Calculated properties

ScZnTlC2 (space group P-4m2, tetragonal); PBE; length of lattice vector a 3.938 Å; c-axis lattice parameter 5.604 Å; density ρ 6.473 g/cc; avg. NN distance r_NN 2.304 Å; min. C–1NN distance 2.215 Å; maximum first-shell C–neighbour separation r_max 2.215 Å
WMoO6 (space group Imma, orthorhombic), +3.6% shear strain between [010] and [001]; r2SCAN; computed energy gap 0.48 eV
Ba2ZnAsBi (space group Ima2, orthorhombic), +2.4% uniaxial strain along [100]; HSE06@PBE; computed smallest direct gap 0.839 eV
hexagonal Ni2In, at 6 GPa; PBE (remark: doubtful: the average over energy may be far from the value at the Fermi level itself, and can even change the other way); near-Fermi-level density of states (DOS, window half-width ≈ 0.2 eV) 0.628 states/eV per atom
Tl2ClBr (space group P4/mmm, tetragonal); WC (remark: doubtful); electron band mass 0.22 m_0
Mo2Se3Te (space group P3m1, trigonal), -1% uniaxial strain along [11-20]; PBE+D3(BJ); avg. transverse strain ε_T 0.184 %
RuMoN2 (space group R-3m, rhombohedral); PBE; near-Fermi-level density of states (DOS, window half-width ≈ 0.2 eV) 0.722 states/eV per atom; average v_F 4.548 10⁵ m/s
PbSnI4 (space group R-3m, rhombohedral); r2SCAN+rVV10; formation energy per atom -0.90 eV/atom
ZrWS2 (space group Pmm2, orthorhombic), -2% uniaxial strain along [010]; GFN1-xTB (tight binding) (remark: doubtful: it relaxed to a cell whose proportions differ from the given one's by over 8%); cell volume per atom 18.4 Å³/atom
MoReTe4 (space group P-3m1); rev-vdW-DF2; max. atomic spin moment m_s 0.374 μB
wurtzite indium nitride; PBEsol (remark: doubtful); shear modulus (VRH average) 52.37 GPa; Hill-averaged Young's modulus 139.2 GPa; elastic tensor component C11 212.7 GPa; elastic tensor component C12 108.8 GPa; elastic tensor component C13 89.26 GPa; elastic tensor component C33 221.1 GPa [observed: C12 104 GPa (wurtzite, 300 K); InN (P63mc): C11 225 GPa (film, grazing-incidence inelastic x-ray scattering), C13 108 GPa (film, grazing-incidence inelastic x-ray scattering), C33 265 GPa (film, grazing-incidence inelastic x-ray scattering)]
3R-molybdenum disulphide (space group R3m, rhombohedral); HSE06; computed energy gap 1.40 eV
2H-tungsten diselenide (space group P63/mmc, hexagonal); LDA; computed smallest direct gap 1.614 eV [observed: smallest direct gap 1.73 eV (2H)]
LiAgF2 (space group R-3m, rhombohedral); PBE; structural energy difference relative to the I-42d form -34.01 meV atom⁻¹
CaMg4Y (space group P-6m2, hexagonal); PET-OMat-S (machine-learned potential); shear modulus (VRH average) 18.65 GPa; Hill-averaged Young's modulus 47.75 GPa; elastic tensor component C11 63.91 GPa; elastic tensor component C12 25.70 GPa; elastic tensor component C13 21.37 GPa; elastic tensor component C33 61.79 GPa
MoVN2 (space group P4/mmm, tetragonal); PBEsol; near-Fermi-level density of states (DOS, window half-width ≈ 0.2 eV) 0.816 states/eV per atom; average v_F 3.925 10⁵ m/s
Zn2SeTe (space group P3m1, trigonal); PBEsol+U; lowest q = 0 optical phonon frequency ν_opt (minus sign if imaginary) 42.93 cm-1
Ga2AlN3 (space group P3m1); rSCAN; computed smallest direct gap 3.081 eV [observed: Ga2AlN3 (alloy, P63mc): band gap 4.09 eV (film, photoluminescence peak)]
Ge3SiO8 (space group Cc, monoclinic); SevenNet-l3i5 (machine-learned potential); formation energy per atom -1.84 eV/atom
VSeClBr (space group Imm2, orthorhombic); PBE+D3(BJ); cell volume per atom 23.3 Å³/atom
Ba2NbSnO6 (space group P4/mmm), +1.6% biaxial strain in the (110) plane, other dimensions held; PBE; near-Fermi-level density of states (DOS, window half-width ≈ 0.2 eV) 0.106 states/eV per atom; E_strained − E_unstrained 5.212 meV atom⁻¹; direction-averaged in-plane stress σ_ip (positive for tension) 3.831 GPa
lithium manganese phosphate (space group I-4, tetragonal); PBEsol; formation energy per atom -2.15 eV/atom
ZrTi2GeO8 (space group P2, monoclinic); LDA; cell volume per atom 11.6 Å³/atom
Al2PSb (space group P4/mmm, tetragonal); PET-MAD-S 1.6 (machine-learned potential); cell volume per atom 20.0 Å³/atom